Computed values

Calculations on Ru3RhAl4 intermetallic [P4/mmm] (P4/mmm-type order, 50% pairs of dissimilar atoms) with LAK (remark: doubtful: it includes the strain energy of another functional's geometry) yield an energy relative to the Im-3m ordering of -3.080 meV/atom. Calculations on Li2CuBi intermetallic [Fm-3m] with DFT-LDA yield an E_form of -0.23 eV/atom. Calculations on PdPtS2Te2 [P2/m] with r2SCAN meta-GGA yield a lattice parameter a of 5.316 angstrom, a b-axis lattice constant of 3.778 angstrom, a cell length c of 6.757 angstrom, a crystal density of 7.616 g/cm^3, an average distance from each atom to its closest neighbor of 2.488 angstrom and a cell angle beta (conventional cell) of 94.06 deg. Calculations on a sheet of Sb2SeTe2 (+2.4% biaxial strain in its plane) with DFT (PBEsol) yield a lowest Γ-point phonon frequency excluding acoustic modes (imaginary reported as negative) of 49.31 1/cm. With DFT-LDA, we obtain for ordered Mg0.5Hg0.5S [R3m] (ε_[11-20] = -1.6%, uniaxial) an average volume per atom of 23.2 A^3/atom. Calculations on the tungsten vanadium molybdenum telluride WVMo2Te8 [P3m1] with DFT-LDA yield a magnetization M of 0.07 Bohr magnetons per atom. Calculations on a freestanding sheet of cadmium iodide CdI2 with DFT (PBEsol) yield an ionization potential (IP) of 6.28 eV. Calculations on ordered Mg0.375Cd0.375Zn0.25S [C2/m] (at 1.5 GPa) with DFT (PBE) yield an average volume per atom of 18.3 A^3/atom. With PW91, we obtain for the magnesium tin oxide MgSn2O5 [Cmcm] an E_form of -1.81 eV/atom. With MACE-MPA-0 (machine-learned potential), we obtain for the barium copper oxide BaCuO2 [Cmcm] an E_form of -1.77 eV/atom. Calculations on the barium scandium tantalum oxide Ba2ScTaO6 [Amm2] with SevenNet-0 (machine-learned potential) (remark: without LO-TO splitting) yield an ω_max(Γ) of 712 1/cm. Calculations on CGe3 [P-4m2] with DFT (PBE) yield a DOS within ~0.2 eV of EF of 0.110 states/eV per atom. With r2SCAN meta-GGA, we obtain for the lanthanum palladium germanide LaPd2Ge3 [P6/mmm] an E_form of -0.58 eV/atom. Calculations on NiCd3 intermetallic [Pm-3m] (same cell size and shape as PdCd3) with DFT (PBEsol) yield a compression modulus of 74 GPa. With DFT (PBEsol), we obtain for MoW3 [Fm-3m] (+1% biaxial strain in the (001) plane) a crystal density of 17.05 g/cm^3, an average distance from each atom to its closest neighbor of 2.736 angstrom, a distance from molybdenum to the closest atom in its first coordination shell of 2.736 angstrom, a longest Mo–neighbour distance in the first coordination sphere of 2.736 angstrom and a strain perpendicular to the (001) plane of -0.766 %. Measurements on GaP (F-43m) find a volume of 20.24 Å³/atom (diffraction). With PBE+D3(BJ), we obtain for hexagonal GaP an average volume per atom of 20.7 A^3/atom.